Computed values

PaTe2 in P-3m1
functional: r2SCAN+D4
density: 7.05 g/cm³

Cs2MgH4 in No. 139
functional: r2SCAN
net magnetic moment: 0.00 μB per atom

Cs5GdO4 in P21/m
functional: r2SCAN
calculated band gap: 2.09 eV

5 µm of 2H-AlGaN2, doped to 2.3e16 cm⁻³
functional: PBE bands corrected to HSE06 with PBE electron-phonon scattering, in energy-diffusion and device equations
breakdown voltage: 1410 V
peak field at breakdown: 4.00 MV/cm

TiTa4C5 in No. 87, H interstitial
functional: r2SCAN
binding energy of one added H atom: -1.86 eV
volume that one added H atom takes up: 3.3 Å³
change of the cell's net moment with one H atom added: 0.00 μB

BaInSiH in R-3m
functional: r2SCAN+rVV10
net magnetic moment: 0.00 μB per atom

Th5O6Se4 in No. 139, Th-site La
functional: a hydrogen-like model (on r2SCAN's band mass)
defect's acceptor level, above the valence-band top: 0.02 eV
defect's deepest level, from the nearer band edge: 0.02 eV

h⁺ in In2O3 (corundum) at 0% and −1.2% strain
functional: PBEsol+U
self-trapping energy: 0.846 eV
hopping barrier: 0.428 eV
optical depth: 2.18 eV

ScAlCO in R-3m
functional: r2SCAN
bulk modulus: 185 GPa

MgO: MgO with 1 B and 2 H added, and 1 Mg removed, in charge state +1, structure 3ee235
functional: r2SCAN
energy from the start: -1.83 eV

MgGa2GeO6 in No. 146
functional: r2SCAN+rVV10
volume: 9.5 Å³ per atom

ThPt3Ge in No. 99
functional: r2SCAN
density: 15.45 g/cm³
energy above competing phases: -22 meV/atom
cohesive energy: 6.40 eV/atom
states at Fermi level: 0.36 per eV per atom

Gd3Ni2 in R-3
functional: r2SCAN
remark: the magnetic order is undecided
net magnetic moment: 4.63 μB per atom
measured: Gd3Ni2 (C2/m): net moment = 4.2 μB/atom (at 5 K, by magnetisation, on a polycrystal)

CdI2-type MgI2 in P-3m1
functional: r2SCAN+rVV10
volume: 34.3 Å³ per atom
measured: volume = 34.18 Å³/atom (150 K, diffraction)

Np2NiB2N2 in No. 115
functional: r2SCAN
net magnetic moment: 0.00 μB per atom

ThNi2Si2 in No. 139, (1 0 1) facet, spin polarization neglected
functional: PBE
work function: 4.68 eV

LiBaHTe in No. 156
functional: r2SCAN+rVV10
formation energy: -1.30 eV per atom

Sc2NiGa8 in P4/mmm, interstitial H
functional: r2SCAN
binding energy of one added H atom: -0.83 eV
volume that one added H atom takes up: 5.6 Å³
change of the cell's net moment with one H atom added: 0.00 μB

O-bridged dimer structure HO-Si-O-Si-OH
functional: PBE
strain and crowding energy: -0.47 eV per dimer
ionisation energy: 4.80 eV

SnO, doped with 10^19.63 cm⁻³ Na, grown at 200 °C with anion share 1
functional: HSE (33% exact exchange) defect energies in mass action
log10 of the holes per cm³: 19.51
log10 of the compensating charge per cm³: 13.01

Ba2RuH6 in No. 225
functional: r2SCAN
volume: 14.4 Å³ per atom

Cs2ThCl6 in No. 225
functional: TASK
calculated excess of the least direct gap over the band gap in TASK: 0.00 eV

lithium scandate (LiScO2) in No. 141, H interstitial
functional: r2SCAN
volume that one added H atom takes up: -0.2 Å³
change of the cell's net moment with one H atom added: 0.00 μB

Pb7Ge2Te10 in No. 166
functional: r2SCAN
net magnetic moment: 0.00 μB per atom